Ba3ZrTi2O9 (Cmm2) / DFT (PBE) (remark: doubtful) / reciprocal of the direction-averaged inverse hole effective mass 1.250 m_e
HfTiS2Se2, sheet, +1% biaxial strain in its plane / DFT (PBE) / E_vac − EF 5.52 eV
alpha-GeS, (100) biaxial strain, ε = -1% / rev-vdW-DF2 / volume 20.5 Å^3/atom; vs measured: unstrained GeS (Pnma): volume 20.48 Å³/atom (diffraction)
Sr2PtTeO6 (C2/m, No. 12) / DFT (PBE) / volume 17.0 Å^3/atom
Y2ScAlO6 (P-6m2), at 9 GPa / AM05 / theoretical smallest direct gap 3.240 eV
PI3 (R-3, No. 148) / rev-vdW-DF2 / reciprocal of the direction-averaged inverse hole effective mass 1.488 m_e
CdSnS2 (R3m, No. 160), uniaxial strain ε = +0.75% along [1-100] / r2SCAN+rVV10 / electron effective mass 0.40 m_e
TiNi austenite / MACE-MPA-0 (machine-learned potential) / VRH shear modulus G 21.32 GPa / Young's modulus (Voigt–Reuss–Hill average) 60.85 GPa / C11 146.6 GPa / C12 134.7 GPa / C44 46.24 GPa / Poisson's ratio (Voigt–Reuss–Hill average) 0.427; vs measured: Young's modulus 83 GPa (austenite, approximate), C11 180 GPa (B2), C12 150 GPa (B2), C44 40 GPa (B2), Poisson's ratio 0.33 (austenite, typical value for wire); TiNi (phase not stated): shear modulus 27 GPa (parent (austenite) phase)
ordered CuIn0.5Al0.5O2 (P-3m1, No. 164) / MACE-MPA-0 (machine-learned potential) / VRH shear modulus G 42.74 GPa / Young's modulus (Voigt–Reuss–Hill average) 115.5 GPa / C11 172.8 GPa / C12 81.49 GPa / C13 87.92 GPa / C33 378.5 GPa
ordered AlP0.25As0.5Sb0.25 (Pm, No. 6), (010) biaxial strain, ε = -2.25% / PET-OMAD-S (machine-learned potential) / volume 23.0 Å^3/atom
VWS2Se2 (P-6m2, No. 187), at the lattice parameters of TaWS2Se2 / DFT-LDA / density of states within about 0.2 eV of the Fermi energy 0.454 states/eV per atom / spin polarisation near the Fermi level -8.56 % / largest local spin magnetic moment μ_spin 0.426 Bohr magnetons
TiReS2Se2 (P3m1) / DFT (PBEsol) / density of states within about 0.2 eV of the Fermi energy 0.777 states/eV per atom
InCu3O2 (R-3m, No. 166), at 7.5 gigapascals / PET-OMat-S (machine-learned potential) (remark: without LO-TO splitting) / ω_max(Γ) 596 cm^-1
TaNiGe2 (I4/mmm, No. 139) / DFT (PBEsol) / enthalpy of formation -0.01 eV atom⁻¹
NaNbSe2 (P63/mmc), -2.4% biaxial strain in the (0001) plane / DFT (PBEsol) / ε⊥ (normal to the (0001) plane) 1.681 %
Si3Ge2Sn (P3m1, No. 156), (10-10) biaxial strain, ε = -1.2% / LAK (remark: doubtful: the gap is so narrow that the bands may be crossed or inverted) / theoretical smallest direct gap 0.269 eV
In3B2P2As3 (R3m) / r2SCAN meta-GGA / volume 21.3 Å^3/atom
Ca2Mg2OF6 (Pmmn) / PBE+D3(BJ) (remark: doubtful: it includes the strain energy of another functional's geometry) / enthalpy of formation -3.55 eV atom⁻¹
MnFeCo3Ni3 (P4mm, No. 99), uniaxial strain ε = +4.5% along [001] / WC / magnetization M 1.33 μB/atom
ordered Si0.5Ge0.5 (P3m1, No. 156) / PET-MAD-S 1.6 (machine-learned potential) / C44 40.65 GPa
TiTe2, nanosheet / PBE+rVV10L / ionization energy 5.27 eV
ordered PbS0.5Se0.5 (R-3m, No. 166) / SevenNet-0 (machine-learned potential) / enthalpy of formation -0.56 eV atom⁻¹
rock-salt AgCl (Fm-3m, No. 225) / DFT (PBEsol) (remark: without LO-TO splitting) / ω_max(Γ) 117 cm^-1; vs measured: highest zone-centre phonon 119 cm⁻¹ (25 K, far-infrared reflection)
PbCdSeTe (P3m1) / MACE-MPA-0 (machine-learned potential) / lowest zone-center optical phonon frequency (negative if imaginary) 15.67 cm^-1
zinc-blende GaSb (F-43m), +4.5% biaxial strain in the (001) plane / vdW-DF2 / lowest zone-center optical phonon frequency (negative if imaginary) 161.8 cm^-1
InScN2 (I-42d) / PET-OMAD-S (machine-learned potential) / VRH shear modulus G 42.69 GPa / Young's modulus (Voigt–Reuss–Hill average) 115.9 GPa / energy relative to the P3m1 phase 23.74 meV per atom / Poisson's ratio (Voigt–Reuss–Hill average) 0.358 / longitudinal acoustic velocity (polycrystalline average) 6.058 km s⁻¹ / transverse acoustic velocity vT in polycrystalline form 2.850 km s⁻¹
ordered In0.5Ga0.5Sb (P3m1, No. 156), uniaxial strain ε = +1% along [11-20] / DFT (PBEsol) / average strain perpendicular to the loading direction -0.247 %
La4CuCrO8 (P4/mmm, No. 123) / PBE+U / largest local spin magnetic moment μ_spin 3.560 Bohr magnetons
NiMn (P-6m2) / WC (remark: not the ground state; doubtful) / volume 10.3 Å^3/atom; vs measured: NiMn (P4/mmm): volume 11.89 Å³/atom (diffraction)
ordered W0.375Mo0.625N (P3m1, No. 156) / MS2 / density of states within about 0.4 eV of the Fermi energy 0.357 states/eV per atom
Na2MoSe4 (P-62m, No. 189) / r2SCAN meta-GGA (remark: doubtful: it includes the strain energy of another functional's geometry) / enthalpy of formation -0.67 eV atom⁻¹
PtPdNi2Ge4 (Pm, No. 6), (001) biaxial strain, ε = +2% / r2SCAN meta-GGA / volume 15.2 Å^3/atom